Comparing methods with experiment: lattice constant a

### Rb2NaTlF6 (Fm-3m)
| source | value | notes |
|---|---|---|
| r²SCAN | 8.795 Å | calculated |
| expt. | 8.793 Å | cubic elpasolite |

### K4RuN6O12 (R-3)
| source | value | notes |
|---|---|---|
| r²SCAN | 7.411 Å | calculated |
| expt. | 7.567 Å | diffraction |

### rhombohedral B4C (R-3m)
| source | value | notes |
|---|---|---|
| AM05 | 5.617 Å | calculated |
| GGA-PBE | 5.642 Å | calculated |
| GGA-PBEsol | 5.617 Å | calculated |
| PBE0 | 5.616 Å | calculated |
| vdW-DF2 | 5.681 Å | calculated |
| expt. | 5.631 Å | rhombohedral |
| expt. | 5.61 Å | hR15 |
| expt. | 5.6 Å | - |

### G-phase Ta6Ni16Ge7
| source | value | notes |
|---|---|---|
| GGA-PBE | 11.43 Å | calculated |
| expt. | 11.446 Å | Mg6Cu16Si7 type |